Calculated properties

Calculations on monoclinic CuGe2P3 (space group Cc, #9) with HSE06+D3 yield a computed electronic band gap of 0.7 eV. When CuGe2P3 (phase not stated) is measured, the band gap is 0.9 eV (298 K).
Calculations on orthorhombic K2Li2Be3F10 (space group P2_12_12, #18) with r²SCAN+rVV10 yield a computed electronic band gap of 7.3 eV.
With r²SCAN, we obtain for Sr(SCN)2 (space group C2/m) (remark: without LO-TO splitting) a highest optical phonon frequency at Γ of 2104 1/cm.
Calculations on monoclinic LuAgTe2 (space group P2/m, #10) with r²SCAN+rVV10 yield a mass per unit volume of 7.43 g/cm³ and an E_coh of 4.16 eV atom⁻¹. As measured, LuAgTe2 (trigonal, CuScS2 type, P3m1) has a density of 8.06 g/cm³ (X-ray).
Calculations on tetragonal LiGaCl4 (lithium tetrachlorogallate) (space group I-4, #82) (gap: HSE06, wavelength: 589, thickness: 500) with r²SCAN+rVV10 yield a computed Kane energy parameter of the lowest vertical band-to-band transition of 5.82 eV.
With r²SCAN+rVV10, we obtain for monoclinic RbIClF (space group Cm, #8) a ΔH_f of -1.6 eV atom⁻¹.
With r²SCAN, we obtain for LaNiSn (space group Pnma) a computed electronic band gap of 0.0 eV. Measurements on it find a band gap of 0 eV (a metal, no gap).
Calculations on GeB4O7 (space group P21212) with r²SCAN+rVV10 yield a ΔH_f of -2.3 eV atom⁻¹.
Calculations on monoclinic MgZr2N3 (space group C2/c, #15) with r²SCAN yield an average volume per atom of 12 Å³ per atom.
Calculations on trigonal La4O5Te (space group P-3m1, #164) with HSE06 (remark: without LO-TO splitting) yield a highest optical phonon frequency at Γ of 528 1/cm.
Calculations on tetragonal Tl4BaV2O8 (space group I4_1/a, #88) with r²SCAN+rVV10 yield a magnetic moment per atom of 0.0 μB per atom.
With PBEsol, we obtain for tetragonal BaAl2Si2 (space group I4/mmm, #139) (wavelength: 532, thickness: 10) a CIE 1976 a,b chroma of 4, a total solar absorptance of a smooth, flat surface of 43 %, a daylight transmittance at a film thickness of 10 nm of 17 %, an energy width of the hyperbolic regime of 0.00 eV and a reflectivity difference ΔR between polarisations at λ = 532 nm of 7 points.